According to GGA-PBEsol, titanium monoarsenide (P4/nmm) has a density of states within about 0.2 eV of the Fermi energy of 0.665 states/eV per atom, a Fermi velocity averaged over the Fermi surface of 3.837 10⁵ m/s, an unscreened plasma energy averaged over polarisation directions of 4.255 eV, an in-plane Drude plasma frequency of 4.896 eV, a c-axis Drude plasma frequency of 2.526 eV and an orientationally averaged ρλ figure of merit of 12.54 10⁻¹⁶ Ω m².

According to HSE, Li3VS3Se (R3m) has a calculated bandgap energy of 2.89 eV.

At the PBEsol+D3(BJ) level, wurtzite MgSe (P63mc) shows a calculated bandgap energy of 2.52 eV. When MgSe (zinc blende, F-43m) is measured, the band gap is 4.05 eV (300 K).

According to GGA-PBEsol, SrAgIn2 (R3m) has a density of states within about 0.2 eV of the Fermi energy of 0.396 states/eV per atom, a Fermi velocity averaged over the Fermi surface of 7.186 10⁵ m/s, an isotropic shear modulus μ (Hill approximation) of 19.41 GPa, a Young's modulus (Voigt–Reuss–Hill average) of 50.51 GPa, an elastic modulus C11 of 84.38 GPa and an elastic modulus C12 of 41.75 GPa.

At the HSE level, MgAu2SiSe4 (I-42m) shows a calculated bandgap energy of 0.81 eV.

At the optB88-vdW level, InAl4NAs4 (Imm2) (remark: doubtful) shows a harmonic average of the effective mass of holes over crystal directions of 0.166 m0.

According to r²SCAN, cadmium(II) telluride (-2% biaxial strain in the (111) plane) has a volume of 34.4 Å³/atom. When unstrained CdTe (F-43m) is measured, the volume is 34.01 Å³/atom (diffraction).

According to optB86b-vdW, CdHg5Te6 (P31m) (remark: doubtful: it includes the strain energy of another functional's geometry) has an energy of mixing ΔE_mix (reference states: CdTe and HgTe, both in space group P63mc) of 2.012 meV atom⁻¹.